Calculated properties

Rh6In3B2Sn2 in No. 189 by HISS => density of states within about 0.4 eV of the Fermi level 0.262 states/eV per atom
(10-10) BiInO2 surface in No. 194, 8.7 Å film by r²SCAN => surface energy 0.72 J/m²
ZrCuCsSe3 in No. 63, Sb_Se center (6-fold site), 1 in 18 by r²SCAN => substitution energy 2.64 eV
tin selenide (SnSe) in No. 139, (110) facet, 12.1 Å film by HSE => electron affinity 3.95 eV [observed: SnSe (orthorhombic (GeS-type, Pnma)): electron affinity = 4.03 eV ((100) face, photoemission plus optical absorption)]
Hf3Te2 in No. 139, Ir_Hf center (10-fold site), 1 in 15 by MS0 => density of states within about 0.4 eV of the Fermi level 0.528 states/eV per atom
Au2AgZn, (110) film, about 10 Å thick, with Cd for the outermost Ag by GGA-PBEsol => work function 4.55 eV
Cs3Au2I in P4/mmm by GGA-PBEsol => bulk modulus 14 GPa
(010) PtTa5 surface in No. 65, 20.2 Å film by BEEF-vdW => density of states within about 0.2 eV of the Fermi level 0.964 states/eV per atom
(001) AlMo4S8 surface in No. 119, 9.7 Å film by GGA-PBEsol => density of states within about 0.2 eV of the Fermi level 0.419 states/eV per atom, spin polarisation near the Fermi level -0.60 %, largest spin moment on one atom 0.085 μB
(11-20) InTi2N surface in No. 166, 9.2 Å film by r²SCAN+SOC => surface energy 1.76 J/m²
Cu4MnSc5 in No. 123 by MACE-MPA-0 (machine-learned potential) (remark: without LO-TO splitting) => top optical phonon 177 cm⁻¹
HfCoF6 in No. 225, neutral V_Co center, 32-atom cell by r²SCAN => mean outward shift of the defect site's first shell of neighbours 0.092 Å, largest shift of a host atom 0.092 Å
Pd6Ca8Sr in No. 148 by HSE => density of states within about 0.4 eV of the Fermi level 0.384 states/eV per atom
(0001) NiMgO3 surface in No. 148, 9.0 Å film by HISS => calculated smallest direct gap 3.977 eV
(100) In2Pd surface in No. 70, 8.2 Å film by MACE-MPA-0 (machine-learned potential) => surface energy 0.67 J/m²
(110) CoRuZrSc surface in No. 99, 9.0 Å film by mBEEF => net moment 0.18 μB per atom
MoW5Ta in No. 42 by GGA-PBEsol => elastic Debye temperature 361.7 K
(100) CsClF2 surface in No. 12, 12.5 Å film by HISS+SOC => ionization potential 8.92 eV
HfIrSn, (110) film, about 9 Å thick, with Pt for the outermost Ir by HSE => calculated band gap 0.00 eV
Al4Rh6WMo in No. 139 by r²SCAN => density 10.21 g/cm³, mean distance to the nearest neighbour 2.586 Å, lattice constant a 4.054 Å, lattice constant c 19.90 Å, mean distance from W to its 12 nearest neighbours 2.792 Å, mean distance from Mo to its 12 nearest neighbours 2.792 Å
Hf2BiNaO6 in No. 44, neutral Na_i center, 30-atom cell, from the pure elements by r²SCAN => defect formation energy 1.50 eV
TlMoOI4 in No. 1, neutral V_I center (site 2 of 2), 28-atom cell, from the pure elements by r²SCAN+rVV10 (remark: not the ground state) => defect formation energy 1.88 eV
V2Se in No. 129 by r²SCAN+D3(BJ) => density of states within about 0.4 eV of the Fermi level 0.740 states/eV per atom
(110) Sn2Mg5 surface in No. 72, 13.1 Å film by r²SCAN => calculated band gap 0.00 eV
La2Pt4Al3Si in P-4m2, neutral Pt interstitial, 30-atom cell, from the pure elements by r²SCAN => defect formation energy 0.66 eV
ordered Ga0.375Al0.625As in No. 25, In_Ga center (site 1 of 2), 1 in 6 by DSH => calculated widest gap near the Fermi level 2.125 eV, calculated gap between filled and empty levels 2.125 eV
Sn2Se3 in Pnma by HSE => calculated smallest direct gap 1.016 eV
PbAl2Br6 in No. 146 by rev-vdW-DF2 => shear modulus (Hill average) 5.29 GPa, Young's modulus (Hill average) 13.57 GPa, elastic constant C11 21.98 GPa, elastic constant C12 6.93 GPa, elastic constant C13 4.20 GPa, elastic constant C33 19.87 GPa
(11-20) CrMgF6 surface in No. 149, 12.0 Å film by r²SCAN => largest spin moment on one atom 1.845 μB
barium titanate (BaTiO3) in No. 12, (100) facet, 12.9 Å film by optPBE-vdW => electron affinity 1.80 eV [observed: BaTiO3 (P4mm): electron affinity = 3.82 eV]
Pt2CoFe in No. 65, Ni_Fe center, 1 in 8 by GGA-PBEsol => density of states within about 0.4 eV of the Fermi level 0.989 states/eV per atom, spin polarisation near the Fermi level -49.33 %, net spin moment of the cell 42.64 μB, largest spin moment on one atom 3.045 μB
(110) ordered Sn0.25Ge0.75 surface in No. 44, 11.9 Å film, hydrogen-capped by r²SCAN+SOC => ionization potential 4.46 eV